First-principles data

r2SCAN+rVV10 run on PbCuSeF in P4/nmm finished: magnetic moment per atom = 0.0 Bohr magnetons per atom
r2SCAN+rVV10 run on Hg3As4O12 in P-31m finished: crystallographic density Dx = 7.04 g cm⁻³, energy above the lowest-energy combination of other phases = 0 meV/atom, energy of cohesion = 3.71 eV per atom
r2SCAN+rVV10 run on KPaO3 in Pnma finished: lowest optic-mode frequency ω_opt,min = 34 cm⁻¹, max. Gamma-point phonon frequency (incl. LO/TO splitting) = 826 cm⁻¹, ν(K) for oscillation in unison with its own images = 129 cm⁻¹
linear response in PBEsol run on CuBe in P213 finished: electron-phonon coupling constant λ = 0.65
r2SCAN with independent particles and HSE06's gap, where absorption reaches 1 per μm run on RbCuTiTe3 in Pnna, gap: HSE06, wavelength: 589, thickness: 50 (remark: by direct transitions alone, 0.19 eV above the indirect gap) finished: photon energy at which the absorption coefficient reaches 1 μm⁻¹ = 1.56 eV
G₀W₀@r2SCAN run on KOH in Cmc21 finished: smallest direct bandgap in single-shot GW (G₀W₀) with spin–orbit effects = 7.30 eV, theoretical Eg,dir − Eg (G0W0+SOC) = 0.03 eV
DFT (r2SCAN) run on CsCu2Cl3 in Cmcm finished: ε∞ = 3.14, lowest optic-mode frequency ω_opt,min = -47 cm⁻¹, max. Gamma-point phonon frequency (incl. LO/TO splitting) = 288 cm⁻¹
GW (G₀W₀@r2SCAN) run on olivine-type MgAl2S4 finished: theoretical bandgap = 4.8 eV; vs expt.: band gap = 4.14 eV (single crystal, 300 K, optical energy gap)